Computed values

We ran GLLB-SC on ZnO (zinc oxide) (+1.6% (0001) biaxial strain, out-of-plane dimension fixed) and found that its theoretical energy band gap is 2.29 eV. In experiments on unstrained ZnO (wurtzite, P63mc), the band gap is 3.37 eV.
When CuAu-ordered AlGaAs2 in P-4m2 is calculated with DFT-PBEsol, the modulus of rigidity (Hill average) is 41.12 GPa, the polycrystalline Young's modulus (Hill) is 103.3 GPa, the ν_VRH is 0.257, the Vickers hardness (empirical model) is 6.209 GPa and the polycrystalline longitudinal elastic wave velocity v_l is 5.293 km/s.
When Mg2CaAs2 in P-3m1 is calculated with DFT-PBEsol, the lowest optical-branch frequency at the BZ center (negative for an imaginary mode) is 110.6 cm⁻¹, the Tr(κ_L)/3 at 300 K is 5.814 W/m-K, the κ_L (⊥ c, 300 K) is 6.069 W/m-K, the κ_ph ∥ c at 300 K is 5.302 W/m-K and the direction-averaged lattice contribution to the thermal conductivity at 300 K with every element isotopically pure is 5.880 W/m-K.
When KLaS2 in R-3m is calculated with GW (G0W0@PBE), the theoretical energy band gap is 4.09 eV. Experiment gives KLaS2 (R-3m) a band gap of 3.82 eV (doped, band edge in photoluminescence excitation).